formula; symmetry; system; measured; theory; remark; result
Mg2AuAg; P4/mmm; -; -; PBEsol; -; formation energy from the elements -0.43 eV/atom
Sc3SnTe2; Immm; -; -; r²SCAN; -; DOS within ~0.2 eV of EF 0.412 states/eV per atom
ordered LaAgZn₀.₅Hg₀.₅Ga₂; C222; -; -; LDA; -; DOS within ~0.2 eV of EF 0.350 states/eV per atom
LiBa₂AgP₂; P6̄m2; -; -; HSE06; -; calculated energy gap 1.15 eV
Ba₃Lu₄O₉; R3; -; -; PBEsol; without LO-TO splitting; ω_max(Γ) 671 cm⁻¹
BaSbSi; P-6m2; on the lattice of BaGeSi; -; PBEsol; -; ρλ product along [001] 26.83 10⁻¹⁶ Ω m²
NaScSe₂; I4̄2d; -; -; r²SCAN; "doubtful: it relaxed to a cell whose proportions differ from the given one's by over 8%; without LO-TO splitting"; ω_max(Γ) 288 cm⁻¹
CdInGaSe₂Te₂; C2; uniaxially strained by -2.4% along [001]; -; PBEsol; doubtful; low-frequency dielectric constant 12.4
antimony telluride (Sb₂Te₃); Fdd2; -; Sb2Te3 (R-3m): hole mass 0.34 m_e (lower valence band, pocket principal axis m2); TASK; doubtful; reciprocal of the direction-averaged inverse hole effective mass 0.186 m₀
FrCs₃At₄; Im3̄m; -; -; r²SCAN+D3(BJ)-ATM; -; conduction-band effective mass 0.23 m₀
LiTiPtGa; F-43m; -; -; HSE06; doubtful: it includes the strain energy of another functional's geometry; formation energy from the elements -0.92 eV/atom
ordered Rb₀.₅K₀.₅LiSe; P4mm; (110) plane strained biaxially by +3%; -; r²SCAN+D3(BJ); -; "ΔE vs. the undeformed cell 7.878 meV per atom; ⟨σ∥⟩ (tension positive) 1.576 GPa"
ordered Hg₀.₂₅Zn₀.₇₅S; P3m1; -; -; r²SCAN; -; "a 3.879 Å; unit cell dimension c 12.92 Å; mass density 5.180 g/cc; mean nearest-neighbour (NN) spacing 2.355 Å"
PtCu₂Al; P2/m; -; -; HSEsol; -; calculated energy gap 0.00 eV
Y₂AlN₃; P3̄m1; -; -; PBEsol; -; "C33 378.8 GPa; C44 109.5 GPa; VRH Poisson's ratio 0.278; longitudinal wave velocity of the polycrystalline aggregate 7.538 km/s; polycrystalline transverse sound velocity 4.182 km/s; Debye temperature from elastic constants 600.9 K"
CsBiN; C2/m; -; -; HSEsol; -; calculated energy gap 0.00 eV
RbKBr2; Fm-3m; on the lattice of RbKCl2; -; PET-MAD-S 1.6 (machine-learned potential); without LO-TO splitting; ω_max(Γ) 124 cm⁻¹
In₄BiSb₃; I4mm; P = 1 GPa; -; MACE-MPA-0 (machine-learned potential); -; softest optical mode frequency at q = 0 (negative if unstable) 32.84 cm⁻¹
PbAg₂Se₂; P3̄m1; -; -; PET-OMAD-S (machine-learned potential); -; formation energy from the elements -0.23 eV/atom
cubic perovskite BaMoO₃; Pm3̄m; uniaxially strained by -3% along [111]; -; SG4; -; softest optical mode frequency at q = 0 (negative if unstable) 132.9 cm⁻¹
CsAgI₂; P4/nmm; -; -; DSH+SOC; -; calculated min. direct gap 4.093 eV
NaAg₃TiSe₄; P4̄3m; -; -; r²SCAN; -; low-frequency dielectric constant 7.6
ordered InAs₀.₅P₀.₂₅Sb₀.₂₅; I4̄; -; -; HSE06; -; calculated min. direct gap 0.444 eV
ordered NbOI₀.₅Br₁.₅; P1; -; -; r²SCAN+D3(BJ); -; formation energy from the elements -1.83 eV/atom
Bi4Se3O4; Amm2; -; -; SevenNet-0 (machine-learned potential); -; atomic volume 20.3 Å^3/atom
Ru₃IrGeSi₃; R3; -; -; r²SCAN+rVV10; -; atomic volume 13.4 Å^3/atom
CdHgZn3Se5; Imm2; -; -; PET-OMAD-S (machine-learned potential); without LO-TO splitting; ω_max(Γ) 225 cm⁻¹
MgLa₂SnO₆; R3̄; uniaxially strained by +0.8% along [0001]; -; PET-OMAD-S+D3(BJ) (machine-learned potential); -; atomic volume 12.8 Å^3/atom
Cu3In2FeS6; C2; -; -; HSE06; "not the ground state; doubtful"; calculated energy gap 0.87 eV
ordered Hf₀.₂₅Ti₀.₇₅Zn; I4/mmm; -; -; r²SCAN; -; DOS within ~0.2 eV of EF 0.889 states/eV per atom
clausthalite (lead selenide); -; -3.6% strain along [111], no Poisson relaxation; -; PBEsol; -; "ΔE vs. the undeformed cell 9.182 meV per atom; uniaxial stress σ (positive in tension) -2.873 GPa"
EuGe2-type barium disilicide; -; P = 1 GPa; BaSi2 (Pnma) at ambient pressure: bulk modulus 27.9 GPa; PET-OMAD-S (machine-learned potential); -; bulk modulus 56 GPa